| Crystal | Space group | expt. | Theory | Remark | Result |
|---|---|---|---|---|---|
| cubic LiIn2AlF6 | No. 225 | - | HSE06 | - | computed min. direct gap 3.92 eV |
| monoclinic Cr2S3 | No. 12 | Cr2S3 (R-3): band gap 0.98 eV (powder, UV-Vis absorption) | HSE06 | - | computed min. direct gap 1.06 eV |
| AgMgF3 | R-3c | - | HSE06 | - | computed min. direct gap 4.70 eV |
| tetragonal Rb2TlInF6 | No. 87 | - | HSE06 | - | computed min. direct gap 5.75 eV |
| rhombohedral LiSbS2 | No. 166 | - | HSE06 | - | computed min. direct gap 1.51 eV |
| monoclinic LiBF4 | No. 11 | - | r²SCAN | - | computed min. direct gap 9.92 eV |
| hexagonal AlNbO3 | No. 187 | - | HSE06 | - | computed min. direct gap 2.61 eV |
| rhombohedral Bi2SnI2 | No. 166 | - | HSE06 | - | computed min. direct gap 0.11 eV |
| monoclinic Ga4Te7Cl2 | No. 10 | - | r²SCAN+rVV10 | - | computed min. direct gap 1.59 eV |
| Li2CaC | Fm-3m | - | HSE06 | - | computed min. direct gap 1.22 eV |
| cubic Na3AgBr4 | No. 221 | - | HSE06 | - | computed min. direct gap 4.03 eV |
| tetragonal AgAlPo2 | No. 122 | - | HSE06 | - | computed min. direct gap 0.58 eV; theoretical density 6.74 g cm⁻³ |
| γ-PdCl2 | - | - | rev-vdW-DF2 | - | computed min. direct gap 0.86 eV |
| HgIn2S4 thiospinel | - | smallest direct gap 1.75 eV (optical reflection), density 5.79 g/cm³ (spinel, directly measured density) | HSE06 | - | computed min. direct gap 1.72 eV; theoretical density 5.69 g cm⁻³ |
| monoclinic AlVO4 | No. 12 | - | HSE06 | - | computed min. direct gap 3.91 eV |
| monoclinic BeICl | No. 12 | - | r²SCAN+rVV10 | - | computed min. direct gap 4.63 eV |
| trigonal Sr2PbSe3 | No. 164 | - | HSE06 | - | computed min. direct gap 2.36 eV |
| tetragonal ZnGaBS4 | No. 82 | - | HSE06 | - | computed min. direct gap 3.75 eV; theoretical density 3.60 g cm⁻³; energy relative to the most stable decomposition products 44 meV per atom |
| monoclinic Si2ON2 | No. 15 | - | HSE06 | - | computed min. direct gap 6.90 eV |
| tetragonal Th2O2SeS | No. 99 | - | HSE06 | - | computed min. direct gap 1.82 eV |
| monoclinic Ta2O3BrCl3 | No. 8 | - | HSE06 | - | computed min. direct gap 3.56 eV |
| tetragonal K3TlF4 | No. 139 | - | HSE06 | - | computed min. direct gap 5.43 eV; theoretical density 4.06 g cm⁻³; energy relative to the most stable decomposition products 17 meV per atom |
| rhombohedral AcOF | No. 166 | - | HSE06 | - | computed min. direct gap 5.88 eV |
| AgZnNb3O9 | Cc | - | HSE06 | - | computed min. direct gap 2.80 eV |
| Ba(N3)F | P63/mmc | - | HSE06 | - | computed min. direct gap 4.99 eV |
| orthorhombic CdInPS | No. 31 | - | HSE06 | - | computed min. direct gap 1.51 eV; theoretical density 4.71 g cm⁻³; energy relative to the most stable decomposition products 16 meV per atom |
| orthorhombic LiNdTi2O6 | No. 26 | - | HSE06 | 4f levels left out | computed min. direct gap 4.81 eV |
| monoclinic ScTeI | No. 11 | - | r²SCAN+D4 | - | computed min. direct gap 1.63 eV |
| monoclinic SnI2Cl6 | No. 8 | - | HSE06 | - | computed min. direct gap 2.96 eV |
| monoclinic CsNbWO6 | No. 9 | - | r²SCAN | - | computed min. direct gap 3.60 eV |
| beta-SbO2 | C2/c | SbO2 (cervantite, Pna21): density 6.64 g/cm³ (synthetic); SbO2 (phase not stated): optical gap 2.95 eV (UV spectroscopy); SbO2 (Pna21): band gap 3.26 eV (powder, UV-vis absorption at room temperature) | HSE06 | - | computed min. direct gap 3.58 eV; computed fundamental gap including spin–orbit effects 3.49 eV; theoretical density 6.60 g cm⁻³; energy relative to the most stable decomposition products -68 meV per atom |
| YCoH4 | Cmcm | - | r²SCAN | - | computed min. direct gap 0.27 eV |